DFT results

[r²SCAN] K2ZrMoO6 (P4/mmm), under 6 GPa pressure: lattice parameter along the a axis = 3.998 Å, lattice parameter c = 8.035 Å, mass density = 4.672 g/cm^3, mean nearest-neighbour (NN) spacing = 2.115 Å, min. O–1NN distance = 1.840 Å, longest O bond length in the first coordination shell = 1.999 Å
[GGA-PBE] lucabindiite (KAs4O6Cl): lattice parameter along the a axis = 5.338 Å, lattice parameter c = 9.218 Å, mass density = 3.432 g/cm^3, mean nearest-neighbour (NN) spacing = 2.097 Å [observed: a = 5.252, c = 8.88 Å (diffraction)]
[GGA-PBEsol] CdCu3O4 (Pm): lattice parameter along the a axis = 5.179 Å, b = 3.305 Å, lattice parameter c = 5.563 Å, mass density = 6.460 g/cm^3, mean nearest-neighbour (NN) spacing = 1.936 Å, β angle of the conventional unit cell = 97.75 deg
[r²SCAN] Bi2RuFeO6 (R3): lattice parameter along the a axis = 5.627 Å, lattice parameter c = 13.71 Å, mass density = 8.889 g/cm^3, mean nearest-neighbour (NN) spacing = 2.079 Å
[GGA-PBE] LiLaTi2O6 (I-42m), under 3 GPa pressure: lattice parameter along the a axis = 5.391 Å, lattice parameter c = 7.780 Å, mass density = 4.959 g/cm^3, mean nearest-neighbour (NN) spacing = 2.048 Å, min. Li–1NN distance = 2.385 Å, longest Li bond length in the first coordination shell = 2.695 Å
[r²SCAN] 51R-carborundum, biaxial ε_∥ = +1.5%, (0001) plane: lattice parameter along the a axis = 3.124 Å, lattice parameter c = 128.1 Å, mass density = 3.138 g/cm^3, mean nearest-neighbour (NN) spacing = 1.892 Å, min. C–1NN distance = 1.890 Å, longest C bond length in the first coordination shell = 1.908 Å [observed: unstrained SiC (51R, R3m): a = 3.073, c = 128.18 Å, density 3.218 g/cm³ (300 K)]
[GGA-PBE] Li2PbTiO4 (I-4m2), under 6 GPa pressure: lattice parameter along the a axis = 4.084 Å, lattice parameter c = 11.58 Å, mass density = 5.726 g/cm^3, mean nearest-neighbour (NN) spacing = 2.058 Å, min. Ti–1NN distance = 1.942 Å, longest Ti bond length in the first coordination shell = 2.043 Å
[r²SCAN] MgCdS2 (R-3m), under 4 GPa pressure: lattice parameter along the a axis = 3.716 Å, lattice parameter c = 18.23 Å, mass density = 4.589 g/cm^3, mean nearest-neighbour (NN) spacing = 2.605 Å, min. Cd–1NN distance = 2.680 Å, longest Cd bond length in the first coordination shell = 2.680 Å
[GGA-PBE] NaSr2LaTi4O12 (P-42m), -0.8% biaxial strain in the (001) plane: lattice parameter along the a axis = 5.476 Å, lattice parameter c = 7.935 Å, mass density = 5.028 g/cm^3, mean nearest-neighbour (NN) spacing = 2.086 Å, min. La–1NN distance = 2.516 Å, longest La bond length in the first coordination shell = 2.949 Å
[GGA-PBE] YScIn2N4 (Pmm2), +1.6% uniaxial strain along [100]: lattice parameter along the a axis = 3.404 Å, b = 4.714 Å, lattice parameter c = 6.572 Å, mass density = 6.606 g/cm^3, mean nearest-neighbour (NN) spacing = 2.331 Å, min. Sc–1NN distance = 2.272 Å
[r²SCAN] tetragonal calcium titanium trioxide, biaxial ε_∥ = -2.4%, (001) plane: lattice parameter along the a axis = 5.243 Å, lattice parameter c = 7.921 Å, mass density = 4.146 g/cm^3, mean nearest-neighbour (NN) spacing = 2.027 Å, min. Ti–1NN distance = 1.914 Å, longest Ti bond length in the first coordination shell = 1.980 Å [observed: unstrained CaTiO3 (I4/mcm): a = 5.498, c = 7.783 Å (298 K, diffraction); unstrained CaTiO3 (perovskite, Pnma): density 4020 kg/m³, or 4.02 g/cm³]
[GGA-PBE] IrNi2Cu2Al5 (Cm), biaxial ε_∥ = +1%, (001) plane: lattice parameter along the a axis = 12.16 Å, b = 4.074 Å, lattice parameter c = 6.795 Å, mass density = 6.718 g/cm^3, mean nearest-neighbour (NN) spacing = 2.462 Å, min. Al–1NN distance = 2.398 Å
[GGA-PBE] Ge2Si3 (Cm), under 2 GPa pressure: lattice parameter along the a axis = 12.98 Å, b = 3.920 Å, lattice parameter c = 9.591 Å, mass density = 3.590 g/cm^3, mean nearest-neighbour (NN) spacing = 2.374 Å, min. Si–1NN distance = 2.346 Å
[r²SCAN] BaSr2Sn3O9 (P4/mmm), uniaxial strain ε = +0.8% along [110]: lattice parameter along the a axis = 4.102 Å, lattice parameter c = 12.25 Å, mass density = 6.550 g/cm^3, mean nearest-neighbour (NN) spacing = 2.208 Å, min. Sr–1NN distance = 2.867 Å, longest Sr bond length in the first coordination shell = 2.915 Å
[GGA-PBEsol] InAlSb2 (P-4m2): lattice parameter along the a axis = 4.487 Å, lattice parameter c = 6.323 Å, mass density = 5.026 g/cm^3, mean nearest-neighbour (NN) spacing = 2.716 Å
[r²SCAN+D3(BJ)] Ta2MoReS8 (Cm), +1.2% biaxial strain in the (100) plane: lattice parameter along the a axis = 12.27 Å, b = 3.281 Å, lattice parameter c = 11.31 Å, mass density = 6.651 g/cm^3, mean nearest-neighbour (NN) spacing = 2.420 Å, min. S–1NN distance = 2.388 Å
[GGA-PBE] FeNi3B2 (Fmm2), biaxial ε_∥ = -0.75%, (100) plane: lattice parameter along the a axis = 4.254 Å, b = 7.072 Å, lattice parameter c = 7.017 Å, mass density = 7.977 g/cm^3, mean nearest-neighbour (NN) spacing = 2.131 Å, min. B–1NN distance = 2.125 Å
[r²SCAN] CaCO3 (Pnma): lattice parameter along the a axis = 6.602 Å, b = 8.517 Å, lattice parameter c = 4.442 Å, mass density = 2.662 g/cm^3, mean nearest-neighbour (NN) spacing = 1.504 Å, min. C–1NN distance = 1.283 Å [observed: a = 5.742, b = 4.963, c = 7.968 Å (diffraction, on the paper's own axes), density 2.94 g/cm³ (aragonite, specific gravity)]
[GGA-PBE] TaSiC2 (P3m1), biaxial ε_∥ = +0.75%, (0001) plane: lattice parameter along the a axis = 3.246 Å, lattice parameter c = 10.97 Å, mass density = 7.736 g/cm^3, mean nearest-neighbour (NN) spacing = 1.980 Å, min. Ta–1NN distance = 2.036 Å, longest Ta bond length in the first coordination shell = 2.179 Å
[GGA-PBE] LuBi2O4Cl (P4/mmm), biaxial ε_∥ = -1.5%, (001) plane: lattice parameter along the a axis = 3.797 Å, lattice parameter c = 9.133 Å, mass density = 8.731 g/cm^3, mean nearest-neighbour (NN) spacing = 2.384 Å, min. Lu–1NN distance = 2.327 Å, longest Lu bond length in the first coordination shell = 2.327 Å [observed: unstrained LuBi2O4Cl (P4/mmm): a = 3.823, c = 8.856 Å (powder X-ray diffraction)]
[GGA-PBEsol] Mn2PtPd5 (P4/mmm): lattice parameter along the a axis = 3.848 Å, lattice parameter c = 7.722 Å, mass density = 12.15 g/cm^3, mean nearest-neighbour (NN) spacing = 2.721 Å
[GGA-PBEsol] Sn2S3Te (R-3m), -1% uniaxial strain along [11-20]: lattice parameter along the a axis = 7.732 Å, lattice parameter c = 17.79 Å, mass density = 5.024 g/cm^3, mean nearest-neighbour (NN) spacing = 2.636 Å, min. S–1NN distance = 2.579 Å, longest S bond length in the first coordination shell = 2.610 Å
[GGA-PBE] D022-TiGa3: lattice parameter along the a axis = 3.809 Å, lattice parameter c = 8.825 Å, mass density = 6.669 g/cm^3, mean nearest-neighbour (NN) spacing = 2.693 Å [observed: a = 3.789, c = 8.734 Å (D022)]
[LDA] TlSe-type TlInTe2 (I4/mcm), +1% biaxial strain in the (110) plane: lattice parameter along the a axis = 8.286 Å, lattice parameter c = 7.107 Å, mass density = 7.820 g/cm^3, mean nearest-neighbour (NN) spacing = 2.979 Å, min. Te–1NN distance = 2.807 Å, longest Te bond length in the first coordination shell = 2.812 Å [observed: unstrained TlInTe2 (I4/mcm): a = 8.494 Å]
[GGA-PBEsol] CdB2HfO6 (R-3), biaxial ε_∥ = +2.4%, (0001) plane: lattice parameter along the a axis = 5.018 Å, lattice parameter c = 15.13 Å, mass density = 6.167 g/cm^3, mean nearest-neighbour (NN) spacing = 1.556 Å, min. Cd–1NN distance = 2.361 Å, longest Cd bond length in the first coordination shell = 2.361 Å
[r²SCAN] In2TeS (Fmmm), biaxial ε_∥ = +1.6%, (001) plane: lattice parameter along the a axis = 7.096 Å, b = 11.94 Å, lattice parameter c = 11.63 Å, mass density = 5.247 g/cm^3, mean nearest-neighbour (NN) spacing = 2.840 Å, min. Te–1NN distance = 2.833 Å
[GGA-PBEsol] GaAlN2 (P3m1), biaxial ε_∥ = +0.5%, (0001) plane: lattice parameter along the a axis = 3.163 Å, lattice parameter c = 10.16 Å, mass density = 4.704 g/cm^3, mean nearest-neighbour (NN) spacing = 1.915 Å, min. Ga–1NN distance = 1.936 Å, longest Ga bond length in the first coordination shell = 1.966 Å
[GGA-PBE] B1 tantalum(IV) carbide: lattice parameter along the a axis = 4.478 Å, mass density = 14.27 g/cm^3, mean nearest-neighbour (NN) spacing = 2.239 Å [observed: a = 4.455 Å (face-centred cubic), density 14.8 g/cm³ (rock salt)]
[rev-vdW-DF2] TiPtSe2Te2 (P-3m1), under 2 GPa pressure: lattice parameter along the a axis = 3.790 Å, lattice parameter c = 11.12 Å, mass density = 7.876 g/cm^3, mean nearest-neighbour (NN) spacing = 2.637 Å, min. Te–1NN distance = 2.658 Å, longest Te bond length in the first coordination shell = 2.658 Å
[GGA-PBE] TiWO5 (I4mm), under 12 GPa pressure: lattice parameter along the a axis = 5.127 Å, lattice parameter c = 8.583 Å, mass density = 4.588 g/cm^3, mean nearest-neighbour (NN) spacing = 1.816 Å, min. Ti–1NN distance = 1.806 Å, longest Ti bond length in the first coordination shell = 1.855 Å
[GGA-PBEsol] SnSiGe2 (P63mc), biaxial ε_∥ = -0.8%, (0001) plane: lattice parameter along the a axis = 4.090 Å, lattice parameter c = 13.60 Å, mass density = 4.924 g/cm^3, mean nearest-neighbour (NN) spacing = 2.471 Å, min. Ge–1NN distance = 2.423 Å, longest Ge bond length in the first coordination shell = 2.632 Å
[PBE+U] Na2Co2C3O9 (Amm2): lattice parameter along the a axis = 5.011 Å, b = 10.41 Å, lattice parameter c = 8.287 Å